According to optB88-vdW, CoNi5 (C2/m) (+2% biaxial strain in the (001) plane) has a net magnetic moment μ of 0.8 μB/atom.

At the DFT-r2SCAN level, UCu2Si2 (I4/mmm) shows a net magnetic moment μ of 0.5 μB/atom. When it is measured, the saturation moment per atom is 0.35 μB (single crystal, 2 K, magnetisation).

According to PBEsol+SOC, Eu2H3Cl (P-3m1) ((0001) plane strained biaxially by +0.8%) has a net magnetic moment μ of 2.3 μB/atom.

According to DFT-HSE06, CrPd6Au2 (C2/m) (remark: not the ground state) has a net magnetic moment μ of 0.4 μB/atom.